First-principles data

RuPdF6 [P-31c, #163] by DFT (r2SCAN) -> V/N 13.0 Å3/atom
FeLiGe2O6 [C2/c, #15] by r2SCAN+U -> V/N 11.4 Å3/atom [observed: FeLiGe2O6 (P21/c): volume 11.13 Å³/atom (diffraction)]
Co2Zr3Ge4 [C2/m, #12] by DFT (r2SCAN) -> V/N 16.4 Å3/atom
BaRhAsO6 [P312] by DFT (r2SCAN) -> V/N 14.3 Å3/atom
GaIn5Mg2 [Cmcm, #63] by DFT (r2SCAN) -> V/N 23.7 Å3/atom
Au3Sr2Ge [Pmm2, #25] by DFT (r2SCAN) -> V/N 25.0 Å3/atom
Ni7Mg2 [C2/m, #12] by DFT (r2SCAN) -> V/N 12.2 Å3/atom
Cu2Sb3 [R-3c, #167] by DFT (r2SCAN) -> V/N 21.6 Å3/atom
Ti5Mn3O16 [Cm, #8] by r2SCAN+U -> V/N 10.9 Å3/atom
VCoIr2 [P4/mmm] by DFT (r2SCAN) -> V/N 12.9 Å3/atom
Pd3Y2Si5 [Ibam, #72] by DFT (r2SCAN) -> V/N 16.9 Å3/atom
GaPd2Sr2 [C2/c, #15] by DFT (r2SCAN) -> V/N 24.0 Å3/atom
NaCsGeF6 [Pbcm, #57] by DFT (r2SCAN) -> V/N 16.0 Å3/atom
AgRbSe3 [C2/c, #15] by r2SCAN+rVV10 -> V/N 29.1 Å3/atom
Ag4CaSr [Imm2, #44] by DFT (r2SCAN) -> V/N 24.3 Å3/atom
Nb2MoSe6 [C2/m] by r2SCAN+rVV10 -> V/N 22.0 Å3/atom
NpTl2Br2Cl4 [C2/m, #12] by r2SCAN+rVV10 -> V/N 30.8 Å3/atom
Ce5Cm3N8 [R-3m] by DFT (r2SCAN) -> V/N 16.2 Å3/atom
LaBa2KS4 [P2/m, #10] by r2SCAN+rVV10 -> V/N 30.1 Å3/atom
Fe2Y5 [C2/c, #15] by DFT (r2SCAN) -> V/N 26.7 Å3/atom
Sn2ZnBr6 [C2/c, #15] by r2SCAN+rVV10 -> V/N 32.8 Å3/atom
perovskite CoCaH3 by DFT (r2SCAN) -> V/N 8.8 Å3/atom
Al5Cu4Pd [P4/mmm, #123] by DFT (r2SCAN) -> V/N 13.2 Å3/atom
Nb2Ta2Ti [C2/m, #12] by DFT (r2SCAN) -> V/N 17.8 Å3/atom